Benchmark for β-brass (CuZn)

### Resistivity at 300 K
| source | value | notes |
|---|---|---|
| DFT-PBEsol | 4.391 μΩ cm | calculated |
| DFT-r2SCAN | 3.955 μΩ cm | calculated |
| expt. | 6 μΩ cm | 298 K |
| expt. | 5 μΩ cm | - |
| expt. | 4 μΩ cm | β, 298 K, ordered, approximate, read from composition curve |

### Poisson's ratio
| source | value | notes |
|---|---|---|
| OFR2 | 0.38 | calculated |
| MACE-MPA-0 (machine-learned potential) | 0.362 | calculated |
| vdW-DF3-opt2 | 0.381 | calculated |
| HSE06+D3 | 0.34 | calculated |
| DFT-PBEsol | 0.374 | calculated |
| r2SCANh | 0.355 | calculated |
| optB86b-vdW | 0.379 | calculated |
| DFT-PBE | 0.368 | calculated |
| rev-vdW-DF2 | 0.38 | calculated |
| DFT (LDA) | 0.382 | calculated |
| revPBE | 0.366 | calculated |
| SCAN | 0.371 | calculated |
| DFT-r2SCAN | 0.365 | calculated |
| WC | 0.377 | calculated |
| expt. | 0.356 | 298 K, adiabatic, Hill average of single-crystal elastic constants, ultrasonic |

### Volume
| source | value | notes |
|---|---|---|
| PET-MAD-S 1.6 (machine-learned potential) | 12.42 Å³/atom | calculated |
| PET-OMat-S (machine-learned potential) | 12.96 Å³/atom | calculated |
| DFT-PBEsol | 12.32 Å³/atom | calculated |
| PBE+D3 | 12.33 Å³/atom | calculated |
| revPBE+D3 | 12.01 Å³/atom | calculated |
| MS2 | 12.21 Å³/atom | calculated |
| DFT-r2SCAN | 12.45 Å³/atom | calculated |
| DFT (LDA) | 11.84 Å³/atom | calculated |
| r2SCAN0 | 12.6 Å³/atom | calculated |
| r2SCAN+D4 | 12.27 Å³/atom | calculated |
| CHGNet 0.3.0 (machine-learned potential) | 12.95 Å³/atom | calculated |
| PBE0 | 12.95 Å³/atom | calculated |
| DFT-PBE | 13.06 Å³/atom | calculated |
| SevenNet-0 (machine-learned potential) | 12.98 Å³/atom | calculated |
| expt. | 12.77 Å³/atom | diffraction |

### Bulk modulus
| source | value | notes |
|---|---|---|
| DFT (LDA) | 152.8 GPa | calculated |
| vdW-DF2 | 78.4 GPa | calculated |
| CHGNet 0.3.0 (machine-learned potential) | 96.59 GPa | calculated |
| revPBE+D3 | 145 GPa | calculated |
| PET-MAD-S 1.6 (machine-learned potential) | 116.8 GPa | calculated |
| MACE-MPA-0 (machine-learned potential) | 111.8 GPa | calculated |
| r2SCANh | 132 GPa | calculated |
| r2SCAN, Reuss's bound at 300 K | 124 GPa | calculated |
| DFT-HSE06 | 112 GPa | calculated |
| DFT-PBE | 114.3 GPa | calculated |
| DFT-r2SCAN | 136 GPa | calculated |
| RPBE | 100.9 GPa | calculated |
| DFT-PBEsol | 137.3 GPa | calculated |
| PET-OMat-S (machine-learned potential) | 114.7 GPa | calculated |
| expt. | 116.2 GPa | from measured elastic constants |
| expt. | 116.1 GPa | 298 K, adiabatic, from single-crystal elastic constants, ultrasonic |

### Formation energy
| source | value | notes |
|---|---|---|
| BLYP | -0.04 eV/atom | calculated |
| revPBE | -0.086 eV/atom | calculated |
| DFT-HSE06 | -0.121 eV/atom | calculated |
| DFT-PBEsol | -0.098 eV/atom | calculated |
| rev-vdW-DF2 | -0.09 eV/atom | calculated |
| r2SCAN+rVV10 | -0.112 eV/atom | calculated |
| LAK | -0.097 eV/atom | calculated |
| DFT (LDA) | -0.11 eV/atom | calculated |
| HSE06+D3 | -0.132 eV/atom | calculated |
| DFT-r2SCAN | -0.108 eV/atom | calculated |
| PBE0 | -0.125 eV/atom | calculated |
| vdW-DF2 | -0.021 eV/atom | calculated |
| r2SCAN0 | -0.135 eV/atom | calculated |
| DFT-PBE | -0.09 eV/atom | calculated |
| expt. | -23.9 kJ/mol, or -0.124 eV/atom | formation enthalpy |
| expt. | -23 kJ/mol, or -0.12 eV/atom | formation enthalpy |
| expt. | -24.1 kJ/mol, or -0.125 eV/atom | formation enthalpy, ordered |
| expt. | -23.45 kJ/mol, or -0.1215 eV/atom | formation enthalpy, β′, 298 K |

### C11
| source | value | notes |
|---|---|---|
| HSEsol | 141 GPa | calculated |
| revPBE+D3 | 154 GPa | calculated |
| AM05 | 145 GPa | calculated |
| DFT (LDA) | 162 GPa | calculated |
| DFT-r2SCAN | 146 GPa | calculated |
| r2SCAN+rVV10 | 154 GPa | calculated |
| SCAN | 145 GPa | calculated |
| MACE-MPA-0 (machine-learned potential) | 120.7 GPa | calculated |
| vdW-DF-cx | 139 GPa | calculated |
| DFT-PBE | 122.3 GPa | calculated |
| optB88-vdW | 114.6 GPa | calculated |
| DFT-PBEsol | 145.3 GPa | calculated |
| PBE+D3 | 144 GPa | calculated |
| WC | 143.2 GPa | calculated |
| expt. | 129 GPa | B2, single crystal, 298 K |

### C44
| source | value | notes |
|---|---|---|
| BLYP | 59.3 GPa | calculated |
| revTPSS | 107 GPa | calculated |
| PET-OMat-S (machine-learned potential) | 83.53 GPa | calculated |
| DFT-PBEsol | 98.64 GPa | calculated |
| vdW-DF2 | 50.6 GPa | calculated |
| LAK | 94.2 GPa | calculated |
| CHGNet 0.3.0 (machine-learned potential) | 30.65 GPa | calculated |
| DFT-r2SCAN | 98 GPa | calculated |
| revPBE | 81.4 GPa | calculated |
| WC | 95.57 GPa | calculated |
| r2SCANh | 101 GPa | calculated |
| OFR2 | 96.5 GPa | calculated |
| DFT (LDA) | 105 GPa | calculated |
| MS2 | 98.9 GPa | calculated |
| expt. | 82.2 GPa | beta-brass, single crystal, 298 K, ultrasonic pulsing |
| expt. | 82.4 GPa | experiment |
| expt. | 82.3 GPa | 0 K, ultrasonic pulse-echo down to 4.2 K |

### Band gap
| source | value | notes |
|---|---|---|
| rSCAN | 0.00 eV | calculated |
| DFT-r2SCAN | 0.00 eV | calculated |
| DFT-HSE06 | 0.00 eV | calculated |
| vdW-DF-cx | 0.00 eV | calculated |
| PBE+D3(BJ) | 0.00 eV | calculated |
| DFT (LDA) | 0.00 eV | calculated |
| revPBE | 0.00 eV | calculated |
| LAK | 0.00 eV | calculated |
| r2SCAN+SOC | 0.00 eV | calculated |
| DFT-PBE | 0.00 eV | calculated |
| LDA (VWN) | 0.00 eV | calculated |
| RPBE | 0.00 eV | calculated |
| DFT-PBEsol | 0.00 eV | calculated |
| revTPSS | 0.00 eV | calculated |
| expt. | 0 eV | metallic, no gap |

### Debye temperature
| source | value | notes |
|---|---|---|
| OFR2 | 261 K | calculated |
| AM05 | 271 K | calculated |
| LAK | 305 K | calculated |
| optB88-vdW | 229 K | calculated |
| DFT-r2SCAN | 282 K | calculated |
| DFT-PBEsol | 263 K | calculated |
| HSEsol | 322 K | calculated |
| rVV10 | 247 K | calculated |
| DFT-PBE | 247 K | calculated |
| DFT (LDA) | 265 K | calculated |
| vdW-DF3-opt2 | 244 K | calculated |
| r2SCAN+rVV10 | 287 K | calculated |
| vdW-DF2 | 169 K | calculated |
| MS2 | 271 K | calculated |
| expt. | 291 K | calorimetric, specific heat below 4.2 K |

### C12
| source | value | notes |
|---|---|---|
| revPBE+D3 | 140 GPa | calculated |
| DFT-PBE | 110.1 GPa | calculated |
| PET-OMAD-S (machine-learned potential) | 120.9 GPa | calculated |
| DFT (LDA) | 148.2 GPa | calculated |
| r2SCAN+D4 | 136 GPa | calculated |
| HSEsol | 121 GPa | calculated |
| RPBE | 97.1 GPa | calculated |
| vdW-DF-cx | 128 GPa | calculated |
| DFT-r2SCAN | 129 GPa | calculated |
| SevenNet-0 (machine-learned potential) | 114.9 GPa | calculated |
| r2SCAN+rVV10 | 136 GPa | calculated |
| revTPSS | 140 GPa | calculated |
| DFT-PBEsol | 133.3 GPa | calculated |
| MS2 | 136 GPa | calculated |
| expt. | 109.7 GPa | single crystal |
| expt. | 110 GPa | B2, single crystal, 298 K |